First-principles data

Within r2SCAN+rVV10, the rubidium silver iron bromide Rb2AgFeBr6 in #87 is found to have an atomic volume of 30 Å³/atom.
Within r2SCAN+rVV10, Al3SbSe4 in #11 is found to have an atomic volume of 26 Å³/atom.
zirconium dichloride in #62 was studied in HSEsol, where its atomic volume equals 24 Å³/atom. Measurements on ZrCl2 (R3m) find a volume of 21.33 Å³/atom (diffraction).
Within DFT-r2SCAN, Fe4Co8GaGe3 in Pm-3m is found to have an atomic volume of 12 Å³/atom.